ScNiCu (No. 74), (112) surface, spin polarization neglected by DFT-r2SCAN => γ_surf 1.9 J/m2
Fe8Co2Ga (C2/m), (100) surface by DFT-r2SCAN => γ_surf 2.3 J/m2
MnCoAs (No. 62) by DFT-r2SCAN => ρ 7.87 g/cm^3, energy relative to competing phases 37 meV atom⁻¹, E_coh 3.90 eV/atom, DOS(EF) 0.26 per eV per atom
Y₄NiRh₃ (No. 47) by DFT-r2SCAN => ρ 7.60 g/cm^3, energy relative to competing phases 18 meV atom⁻¹, E_coh 5.41 eV/atom, DOS(EF) 0.54 per eV per atom
Ba3ZrO5 (I4/mcm) by DFT-HSE06 => calculated bandgap 4.1 eV
V₃Cr₂ (No. 139) by DFT-r2SCAN => incompressibility 159 GPa
MnSc₂O₄ (No. 227) by DFT-r2SCAN => ρ 4.04 g/cm^3, energy relative to competing phases 13 meV atom⁻¹, E_coh 6.52 eV/atom
CaPd3O4 (Pm-3n) by DFT-r2SCAN => cell volume per atom 12 Å^3/atom [expt.: volume = 11.86 Å³/atom (diffraction)]